[DFT-HSE06] FrKI2(11-20) surface [R-3m, no. 166], 13.0 Å film: calculated energy gap = 4.16 eV
[PET-OMat-S (machine-learned potential)] YNiSn [P-62m]: atomic volume = 20.1 Å3/atom; vs lab value: YNiSn (Pnma): volume 20.30 Å³/atom (diffraction)
[DFT-HSE06] Ca2Cu3NiAs4 [P-4m2, no. 115], neutral Va_Cu center (5-fold site), 30-atom cell: density of states within about 0.4 eV of the Fermi energy = 0.311 states/eV per atom
[DFT-PBEsol] Zr4InGe [P4/mcc]: bulk modulus B = 114 GPa
[DFT (LDA)] PdIn4 [P4/nbm, no. 125]: atomic volume = 22.4 Å3/atom
[DFT-PBEsol] LaYAuZn(110) surface [P4mm, no. 99], 10.2 Å film: electron work function = 3.20 eV
[DFT-HSE06] Sc6ZnBi2(10-10) surface [P-62m, no. 189], 13.5 Å film: density of states within about 0.2 eV of the Fermi energy = 0.946 states/eV per atom
[DFT-PBEsol] CaAuAs(11-20) surface [P6_3mc, no. 186], 11.0 Å film: γ_surf = 0.79 J/m2
[DFT-PBEsol] YNiP [P63/mmc], Co substituting for Ni, 1 in 12: density of states within about 0.4 eV of the Fermi energy = 0.510 states/eV per atom
[HISS] Ba4AsSe2Cl [P2/m, no. 10]: calculated maximum gap around the Fermi energy = 1.300 eV, calculated gap between the highest occupied and lowest unoccupied levels = 1.300 eV
[DFT-PBEsol] Au3TaSe4 [P-43m, no. 215], neutral Va_Ta center, 32-atom cell: calculated maximum gap around the Fermi energy = 0.687 eV, calculated gap between the highest occupied and lowest unoccupied levels = 0.000 eV
[DFT-r2SCAN] La4N2O(11-20) surface [R-3m, no. 166], 3.6 Å film: density of states within about 0.2 eV of the Fermi energy = 1.087 states/eV per atom
[MACE-MPA-0 (machine-learned potential)] CrFe3Sb4 [P-3m1], (10-10) surface, 6.8 Å film: γ_surf = 0.90 J/m2
[MACE-MPA-0 (machine-learned potential)] NaIn2BiI6 [R3]: formation enthalpy = -0.77 eV per atom
[DFT-PBEsol] MnFeGe [P-62m]: density of states within about 0.4 eV of the Fermi energy = 0.825 states/eV per atom, degree of spin polarisation around EF = -10.27 %, maximum local spin moment = 2.923 μ_B
[DFT-r2SCAN] AgBS2 [P2_1, no. 4]: formation enthalpy = -0.32 eV per atom